BaNiO2 [Cmcm] by DFT (PBE) → volume 16.1 Å³ per atom [lab value: volume = 15.58 Å³/atom (diffraction)]
SmCu5Sn [Pnma] by r2SCAN meta-GGA → volume 15.5 Å³ per atom